We ran r²SCAN on SrCuBiF [P4/nmm] and found that its volume is 21.7 Å³/atom.
We ran r2SCAN+U on Sr4FeO5 [Pmn21] and found that its largest atomic moment is 3.29 μB, its magnetisation is 0.00 T and its lead of parallel spins over the best other order is -64 meV per magnetic atom.
When HfRe₂ [#194] is calculated with PBE, the net magnetic moment is 0.00 μB/atom.
When TlRe3Se5 [P-1] is calculated with HSE06, the calculated band gap is 0.78 eV.
When BLaN₂ [#167] is calculated with r2SCAN+rVV10, the density is 5.72 g/cm³, the energy above competing phases is 19 meV/atom and the cohesive energy is 6.63 eV/atom.
We ran r²SCAN on SiC2F5 [P-1] and found that its net magnetic moment is 0.00 μB/atom.
When Li2CaI4 [I-4] is calculated with r2SCAN+rVV10, the net magnetic moment is 0.00 μB/atom.
We ran r2SCAN+U on CoF₆Ta [#225] and found that its density is 4.42 g/cm³ and its energy above competing phases is 111 meV/atom.
When KBaMo2O6 [I-4m2] is calculated with r2SCAN+U, the formation energy is -2.38 eV/atom.
When AsLiV [#129] is calculated with r²SCAN, the density is 4.57 g/cm³, the energy above competing phases is 19 meV/atom, the cohesive energy is 3.73 eV/atom and the states at Fermi level is 0.03 per eV per atom.
We ran PBE on BBeTa₂ [#38] and found that its formation energy is -0.59 eV/atom.
We ran HSE06 on Cs₂N₈ [#44] and found that its net magnetic moment is 0.00 μB/atom.
When Ag₃BaO₈P₂ [#2] is calculated with r²SCAN, the density is 5.64 g/cm³, the energy above competing phases is 32 meV/atom and the cohesive energy is 4.73 eV/atom.
When As₄Co₄EuSr [#65] is calculated with r²SCAN, the volume is 17.6 Å³/atom.
When caesium hexafluoroantimonate (CsSbF₆) [#156] is calculated with PBE0, the calculated least direct gap is 8.81 eV, the density is 3.24 g/cm³ and the energy above competing phases is 10 meV/atom.
We ran r²SCAN on V6Co16Si7 [Fm-3m] and found that its formation energy is -0.31 eV/atom.
When EuSO4 (BaSO4 type, Pnma) is measured, the density is 5.38 g/cm³ (X-ray diffraction). When EuSO4 [P21/m] is calculated with r2SCAN+rVV10, the density is 5.43 g/cm³, the energy above competing phases is 36 meV/atom and the cohesive energy is 5.19 eV/atom.
When B₂BeCSc₂ [#25] is calculated with r2SCAN+rVV10, the bulk modulus is 179 GPa.
When B₂Re₃U [#191] is calculated with r²SCAN, the density is 16.63 g/cm³, the energy above competing phases is 105 meV/atom, the cohesive energy is 6.97 eV/atom and the states at Fermi level is 0.76 per eV per atom.
We ran r2SCAN+U on Mn₄O₅Zn [#119] and found that its volume is 12.9 Å³/atom.
Experiment gives SrIn2O4 (Pnma) a volume of 13.10 Å³/atom (diffraction). We ran r²SCAN on calcium ferrite-type strontium indium oxide and found that its volume is 13.3 Å³/atom.
We ran r²SCAN on Co₃MgO₄ [#166] and found that its density is 5.97 g/cm³ and its cohesive energy is 4.89 eV/atom.
In the lab, Li2GeF6 (P321) shows a volume of 10.48 Å³/atom (diffraction). We ran r2SCAN+rVV10 on lithium hexafluorogermanate (Li₂GeF₆) [#162] and found that its volume is 11.0 Å³/atom.
When Fe(TeO3)F [P21/c] is calculated with r2SCAN+rVV10, the formation energy is -1.66 eV/atom.
When KS₂Y [#166] is calculated with HSEsol, the formation energy is -2.12 eV/atom.
When KH2I2 [P-4m2] is calculated with r²SCAN, the net magnetic moment is 0.00 μB/atom.
When ytterbium oxide bromide (YbOBr) [#129] is calculated with r2SCAN+rVV10 (remark: the magnetic order is undecided), the largest atomic moment is 0.91 μB, the magnetisation is 0.20 T and the lead of parallel spins over the best other order is 0.0 meV per magnetic atom.
We ran r²SCAN on H₄ScY₃ [#215] and found that its volume is 16.6 Å³/atom.
When As₂CsCu₃Mn [#164] is calculated with r2SCAN+rVV10, the volume is 19.7 Å³/atom.
We ran r2SCAN+U on Cr₂F₁₁K₄Mg [#131] and found that its formation energy is -3.17 eV/atom.
When CsTaS3 [Cmc21] is calculated with r²SCAN, the volume is 30.9 Å³/atom.
When BaAuTeF [P4/nmm] is calculated with HSE06, the calculated least direct gap is 1.46 eV.